the (001) monoclinic Na2Be2O3 surface [P21/c] (12.3 Å film) was studied in HSE06@PBE, where its electron affinity equals 1.4 eV. Within PBEsol, the (001) tetragonal ScAlN2 surface [I41/amd] (8.3 Å film) is found to have an electron affinity of 2.6 eV. The (110) surface of SnSiO4 [C2221] (5.3 Å film) was studied in revPBE+D3(BJ), where its electron affinity equals 5.8 eV. Within HSE03, the (100) tetragonal Ge2Si surface [I-4m2] (8.0 Å film, hydrogen-capped) is found to have an electron affinity of 3.1 eV. Within PBE, the (100) rutile TiO2 surface (7.0 Å film) is found to have an electron affinity of 5.7 eV. As measured, TiO2 (rutile, P42/mnm) has an electron affinity of 4 eV. Within PBEsol, the (100) matlockite-type BaFI surface (9.2 Å film) is found to have an electron affinity of 1.5 eV. Within PBE, the (010) orthorhombic Ta2O5 surface [Pmmn] (13.0 Å film) (remark: doubtful: the cell's symmetry or starting geometry may have kept it from a lower structure) is found to have an electron affinity of 4.6 eV. In the lab, Ta2O5 (phase not stated) shows an electron affinity of 3.3 eV. Within rev-vdW-DF2, a two-dimensional crystal of hexagonal WS2 [P63/mmc] (2 layers) is found to have an electron affinity of 4.1 eV. In experiments on WS2 (R3m), the electron affinity is 3.62 eV (film, 1 layer, inverse photoemission with UPS). Within LDA, the (100) orthorhombic InGa2As3 surface [Imm2] (6.1 Å film) is found to have an electron affinity of 5.0 eV. Within PBE, the (100) orthorhombic Zn2CdS3 surface [Cmc21] (17.8 Å film) is found to have an electron affinity of 4.2 eV. Within PBEsol, the (11-20) wurtzite CdTe surface (4.6 Å film) is found to have an electron affinity of 3.3 eV. Experimentally, CdTe (zinc blende, F-43m) has an electron affinity of 4.3 eV. A sheet of BiSbSe3 [R3m] (2 layers) was studied in LDA, where its electron affinity equals 5.2 eV. Within r2SCAN+rVV10, a two-dimensional crystal of rhombohedral GeSb2Se4 [R3m] (1 layer) (remark: doubtful) is found to have an electron affinity of 4.7 eV. Within PBE, the (11-20) rhombohedral InAlNSb surface [R3m] (3.9 Å film) is found to have an electron affinity of 3.7 eV. Within PBE, the (110) ZnSe surface (11.9 Å film) is found to have an electron affinity of 3.9 eV. As measured, the (110) surface of ZnSe (F-43m) has an electron affinity of 4.12 eV ((110) face, photoemission ionisation energy minus band gap). Within LDA, a two-dimensional crystal of 1T-HfSe2 (1 layer) is found to have an electron affinity of 5.2 eV. the (10-10) wurtzite InSb surface (16.2 Å film) was studied in WC, where its electron affinity equals 4.3 eV. Experimentally, InSb (zincblende, F-43m) has an electron affinity of 4.59 eV (298 K). Within LDA, a two-dimensional crystal of orthorhombic Ge2SSe [Pmc21] (1 layer) is found to have an electron affinity of 3.6 eV. the (11-20) AlN surface (7.8 Å film) was studied in PBEsol, where its electron affinity equals 3.0 eV. Measurements on AlN (P63mc) find an electron affinity of 1.9 eV. Within r2SCAN, the (100) rutile SnO2 surface (7.2 Å film) is found to have an electron affinity of 6.1 eV. In experiments on SnO2 (rutile, P42/mnm), the electron affinity is 4.5 eV (approximate, from conduction band minimum versus vacuum). the (110) zinc blende SiGe surface (7.9 Å film, hydrogen-capped) was studied in PBE0@PBE, where its electron affinity equals 2.8 eV. Within PBE, the (001) monoclinic MgGeO3 surface [C2/m] (11.9 Å film) is found to have an electron affinity of 4.6 eV. Within LDA, a two-dimensional crystal of monoclinic SnPtS4 [P2/m] (1 layer) is found to have an electron affinity of 5.2 eV. Within PBEsol, the (010) orthorhombic Al3AsSb2 surface [Imm2] (19.1 Å film) is found to have an electron affinity of 4.4 eV. the (10-10) 2H-SiC surface (8.0 Å film, hydrogen-capped) was studied in r2SCAN, where its electron affinity equals 1.8 eV. the (11-20) rhombohedral Li2TaSbO6 surface [R-3] (7.8 Å film) was studied in HSE06@PBE, where its electron affinity equals 4.7 eV. Within HSE06@PBE, the (110) surface of MgZnO2 [P4/mmm] (10.5 Å film) is found to have an electron affinity of 2.6 eV. Within PBE, a two-dimensional crystal of Sn3PbSe4 (remark: doubtful) is found to have an electron affinity of 3.3 eV. Within HSE06@PBE, the (100) orthorhombic GaAl2Sb2As surface [Imm2] (10.7 Å film) is found to have an electron affinity of 3.9 eV. Within PBE, the (10-11) surface of lonsdaleite (C) [P63/mmc] (16.4 Å film, hydrogen-capped) is found to have an electron affinity of 0.9 eV. Within r2SCAN, a sheet of SnS2 is found to have an electron affinity of 5.2 eV. the (11-20) rhombohedral Cd5STe4 surface [R3m] (9.2 Å film) was studied in r2SCAN, where its electron affinity equals 3.9 eV.